* C4NbTa3 in Pmmm, neutral C vacancy (site 2 of 3), 32-atom supercell: DFT (PBEsol) mean radial displacement of the defect's first coordination shell (positive outward) 0.075 Å, maximum displacement of a host atom from its unrelaxed position 0.082 Å
* nitratine (NNaO3) in R-3c, Cl on the O site, 16.7% Cl doping: WC calculated width of the largest electronic gap close to E_F 1.931 eV, calculated occupied-unoccupied gap 0.000 eV
* LiN3Si2 in Cmc2_1, neutral H interstitial defect, 36-atom simulation cell, with respect to the elemental phases: DFT (PBEsol) defect formation energy 2.86 eV
* Cd5MgO6 in P31m: SevenNet-0 (machine-learned potential) cell volume per atom 16.2 Å3/atom
* AsGa2P(001) in C2/m, 20.0 Å thick layer: PBE+D3(BJ) WF 4.49 eV
* famatinite Cu3SbS4 in I-42m, Sn substituting for Sb, 1 in 4: PET-MAD-S 1.6 (machine-learned potential) energy of substitution -1.06 eV
* ZrTiN2 in P4/mmm, neutral Ti vacancy, 32-atom cell, from the pure elements: optB88-vdW (remark: doubtful: it includes the strain energy of another functional's geometry) defect formation energy 2.85 eV
* O4RuTi(100) in Cmmm, 6.5 Å thick layer: PBEsol+U net magnetization 0.07 μ_B/atom
* FeGeO6PbTa in F-43m: DFT (PBE) (remark: doubtful) calculated E_gap 0.00 eV
* CdHgMgS3 in P3m1, Ga on the Hg site, sublattice concentration 1/4: PBE+D3(BJ) (remark: doubtful: it includes the strain energy of another functional's geometry) energy of substitution -0.41 eV
* FePt2Ni in P4/mmm: DFT (PBE) cell volume per atom 13.7 Å3/atom
* O2Ti(001) in Pnma, 13.5 Å thick layer: r2SCAN meta-GGA calculated lowest direct bandgap 3.170 eV; vs expt.: bulk O2Ti (anatase, I41/amd): smallest direct gap = 3.98 eV (experiment quoted from earlier work)
* beta-N4Sn3(0001), 6.9 Å thick layer: DFT (PBE) mean nearest-neighbor separation 2.016 Å, film thickness measured between the outermost atomic centers 5.975 Å, shortest interatomic distance 1.979 Å
* NaFeF3 in Cmcm, (110) surface, 9.0 Å film: r²SCAN+rVV10 (remark: doubtful: differences from other cells or methods may come from unequal k-meshes, smearings or other settings) largest local spin magnetic moment μ_spin 3.471 μ_B
* GaBN2 in P3m1, (11-20) surface, 4.3 Å film: HSE06@PBE calculated E_gap 2.77 eV
* wurtzite ClCu(11-20) in P6_3mc, 7.7 Å thick layer: PBE+D3(BJ) (remark: doubtful: it includes the strain energy of another functional's geometry) γ_surf 0.29 J/m2
* Cr4FeN2Ru3 in I4/mmm: r²SCAN+rVV10 DOS within ~0.4 eV of E_F 1.081 states/eV per atom
* As2Ga6InSb5 in R3m: DFT (PBE) (remark: doubtful) calculated occupied-unoccupied gap 0.066 eV
* AlAsGa2Sb2 in P3m1: PET-OMAD-S (machine-learned potential) Hill shear modulus 28.57 GPa, Hill-averaged Young's modulus 72.72 GPa, c11 95.53 GPa, c12 33.34 GPa, c13 29.23 GPa, c33 104.8 GPa
* AgAu3Cu2Sn2 in Pm: PET-OMAD-S (machine-learned potential) cell volume per atom 17.1 Å3/atom
* Sn2S3Te in Ima2, In substituting for Sn (next to 4 S and 2 Te), 1 in 8: SevenNet-0+D3(BJ) (machine-learned potential) energy of substitution -0.23 eV
* HfN in I4/mmm: DFT (PBE) cell volume per atom 11.7 Å3/atom; vs expt.: HfN (Fm-3m): volume = 11.53 Å³/atom (diffraction)
* O4TiV in Cmmm: MACE-MPA-0 (machine-learned potential) cell volume per atom 10.6 Å3/atom
* MnBiSbTe4, sheet: DFT (PBEsol) electron affinity (EA) 4.13 eV
* Fe6Ge4Li(0001) in R-3m, 12.7 Å thick layer: PET-OMat-S (machine-learned potential) (remark: not the ground state) γ_surf 1.34 J/m2
* Ge5Si3C2 in Cm, (010) surface, 5.5 Å film: DFT (PBE) γ_surf 0.79 J/m2
* CuLaOTe(100) in P4/nmm, 4.1 Å thick layer: DFT (PBEsol) ionization potential (IP) 3.59 eV
* O4SiTi in Cmmm: DFT (PBE) calculated lowest direct bandgap 1.068 eV
* Au5Fe3 in P2/m: DFT (PBEsol) net magnetization 1.09 μ_B/atom
* Co2FeNi in P4/mmm: DFT (PBEsol) bulk modulus 224 GPa
* WC-type NNb(11-20), 5.9 Å thick layer: PW91 WF 4.05 eV; vs expt.: NNb (phase not stated): work function = 3.92 eV
* CdSnO3 in R32, Bi substituting for Sn, 1 in 6: r2SCAN meta-GGA (remark: doubtful) cell spin magnetic moment 0.125 μ_B, largest local spin magnetic moment μ_spin 0.021 μ_B